First-principles data

We ran r2SCAN+rVV10 on Ni<sub>3</sub>Te (P6<sub>3</sub>/mmc) and found that its volume is 13 Å³ per atom.
When Cu<sub>2</sub>Ti<sub>6</sub>O<sub>13</sub> (C2/m) is calculated with r2SCAN+U, the volume is 13 Å³ per atom.
When Sc<sub>3</sub>Ni<sub>2</sub>Si<sub>3</sub> (Cmcm) is calculated with DFT (r2SCAN), the volume is 16 Å³ per atom. As measured, Sc3Ni2Si3 (Cmcm) has a volume of 15.80 Å³/atom (diffraction).
We ran DFT (r2SCAN) on NiRh<sub>2</sub> (Immm) and found that its volume is 13 Å³ per atom.
We ran hybrid DFT (HSE06) on TiGe<sub>2</sub>O<sub>6</sub> (P321) and found that its volume is 10 Å³ per atom.
When La<sub>3</sub>CdAlS<sub>7</sub> (P6<sub>3</sub>) is calculated with DFT (r2SCAN), the volume is 24 Å³ per atom.
When Na<sub>2</sub>Sr<sub>4</sub>(O<sub>2</sub>)<sub>5</sub> (P2<sub>1</sub>/c) is calculated with DFT (r2SCAN), the volume is 14 Å³ per atom.
We ran HSE06+D3 on PbF<sub>3</sub> (P-31c) and found that its volume is 19 Å³ per atom.
We ran DFT (r2SCAN) on yttrium dialuminide (P6<sub>3</sub>/mmc) and found that its volume is 20 Å³ per atom.
When ordered LaGa<sub>0.5</sub>Al<sub>1.5</sub> (R-3m) is calculated with DFT (r2SCAN), the volume is 22 Å³ per atom.
When zinc arsenate (P2<sub>1</sub>/c) is calculated with DFT (r2SCAN), the volume is 13 Å³ per atom. Experimentally, it has a volume of 13.25 Å³/atom (diffraction).
We ran r2SCAN+rVV10 on Ag13Te (P3) and found that its volume is 19 Å³ per atom.